Simulation summary

* cubic MgCuIn intermetallic (F-43m, #216): PET-OMAD-S (machine-learned potential) (remark: without LO-TO splitting) highest phonon wavenumber at q = 0 (without LO–TO splitting) 220 cm⁻¹
* tetragonal Ta2MoIr intermetallic (P4/mmm, #123): GGA-PBEsol formation energy -0.37 eV per atom
* CaLa2InS (P4/mmm): GGA-PBEsol lowest optical-branch frequency at the BZ center (negative for an imaginary mode) 44.39 cm⁻¹
* orthorhombic BeS2SeTeZn3 (Amm2, #38): PBEsol+U hole effective mass (harmonic mean over directions) 0.345 m_e
* rhombohedral SnZnS2 (tin zinc sulfide) (R3m, #160): PBEsol on HSE06 bands with spin–orbit coupling μ_n (directional avg., T = 300 K) 22.72 cm²/Vs, electron mobility in the ab plane at 300 K 28.97 cm²/Vs, 300 K electron mobility along the crystallographic c-axis 10.22 cm²/Vs, average electron mobility μ_e parallel to the strain plane at 300 K 28.97 cm²/Vs, μ_e at 300 K (⊥ strained plane) 10.22 cm²/Vs, directionally averaged hole mobility at 300 K 36.94 cm²/Vs
* orthorhombic Ca2Rh2Zn intermetallic (Immm, #71): optB88-vdW (remark: doubtful: it includes the strain energy of another functional's geometry) formation energy -0.56 eV per atom
* zinc-blende SeZn: rSCAN volume 22.7 Å³ per atom [measured: volume = 22.76 Å³/atom (diffraction)]
* hexagonal Pt2Te (platinum telluride) (P6_3/mmc, #194): r²SCAN volume 19.6 Å³ per atom
* LuO2 (C2/m): r²SCAN (remark: without LO-TO splitting) highest phonon wavenumber at q = 0 (without LO–TO splitting) 910 cm⁻¹
* monoclinic Ga2In2SSe2Te (Pm, #6): MGGAC hole effective mass (harmonic mean over directions) 0.441 m_e
* Co2FeSi (Fm-3m), -2.4% uniaxial strain along [001]: r2SCAN+SOC theoretical E_gap 0.00 eV
* rhombohedral SrNiSi2 (strontium nickel silicide) (R-3m, #166): r²SCAN lattice parameter along the a axis 3.909 Å, c lattice constant 17.16 Å, crystal density 4.441 g/cc, average nearest-neighbor distance ⟨d_NN⟩ 2.551 Å